Within r²SCAN, tetragonal Rh2NiAgAl12 (No. 139) is found to have an average volume per atom of 14.9 Å3/atom.

Within LDA, an ultrathin sheet of GeSe (uniaxial ΔL/L0 = -2% along the in-plane direction orthogonal to a shortest lattice vector) is found to have an IP of 4.45 eV.

trigonal Mg3Zn2CdS3Se3 (No. 157) (under uniaxial strain of -1.2% in the [0001] direction) was studied in PBEsol, where its me* equals 0.15 mₑ.

Within PBEsol, hexagonal ordered InGa0.5Al0.5O3 (No. 187) (remark: doubtful) is found to have a hole eff. mass (directional harmonic avg.) of 1.802 mₑ.

Within PBEsol, trigonal PbMgSSe (No. 156) is found to have an average volume per atom of 30.6 Å3/atom.

Within r2SCAN+rVV10, trigonal ordered W0.25Mo0.75Se0.5Te1.5 (No. 156) ((0001) biaxial strain, ε = +1.2%) is found to have an average volume per atom of 24.8 Å3/atom.

cubic ordered CdTe0.25S0.75 (No. 215) was studied in PBEsol (remark: without LO-TO splitting), where its highest phonon wavenumber at q = 0 (without LO–TO splitting) equals 265 cm^-1.

Within HSE06, rhombohedral Li2HfTeO6 (No. 146) is found to have a theoretical band gap of 4.97 eV. Experimentally, it has a band gap of 3.98 eV (powder).

Within PBE, tetragonal CuO (No. 131) (+1.6% (001) biaxial strain, out-of-plane dimension fixed) is found to have a DOS near EF (about ±0.2 eV) of 0.557 states/eV per atom, an average band velocity magnitude at EF of 2.983 10⁵ m/s, a strain-induced change in total energy of 3.338 meV/atom and a mean in-plane stress (negative in compression) of 4.104 GPa.

tetragonal EuBi3 (No. 123) ((001) biaxial strain, ε = +0.75%) was studied in PET-OMat-S (machine-learned potential), where its strain-induced change in total energy equals 0.397 meV/atom and its mean in-plane stress (negative in compression) equals 0.196 GPa.

Within PET-MAD-S 1.6+D3(BJ) (machine-learned potential), trigonal In3GaAl2N6 (No. 156) (under uniaxial strain of -0.75% in the [1-100] direction) is found to have a strain-induced change in total energy of 0.526 meV/atom and a uniaxial stress (tension positive) of -1.677 GPa.

Within PBE, Cs2FI (R-3m) (at 1.5 GPa) (remark: without LO-TO splitting) is found to have a highest phonon wavenumber at q = 0 (without LO–TO splitting) of 147 cm^-1.